According to GGA-PBE, Au2CuSn3 (C2/m) (+1.5% biaxial strain in the (001) plane) has a lattice parameter along the a axis of 13.45 Å, a b of 4.422 Å, a c of 9.139 Å, a crystallographic density Dx of 9.949 g cm⁻³, an average distance from each atom to its closest neighbor of 2.748 Å and a minimum distance from Au to its nearest neighbors of 2.662 Å.

At the DFT-LDA level, ZrWSn2S4 (P-6m2, hexagonal) (remark: doubtful: it includes the strain energy of another functional's geometry) shows a formation energy from the elements of -0.91 eV atom⁻¹.

At the rev-vdW-DF2 level, MgGe2TiTe5 (P3m1, trigonal) (+1.5% [1-100]/[0001] shear strain) shows a magnetic moment of 0.03 μ_B/atom.

According to GGA-PBE, moissanite-6H (carborundum) (P63mc symmetry prior to optimization) (remark: without LO-TO splitting) has a highest optical phonon frequency at Γ of 919 1/cm. Experiment gives SiC (3C (zinc blende), F-43m) a highest zone-centre phonon of 797.5 cm⁻¹ (292 K, FTIR reflectance).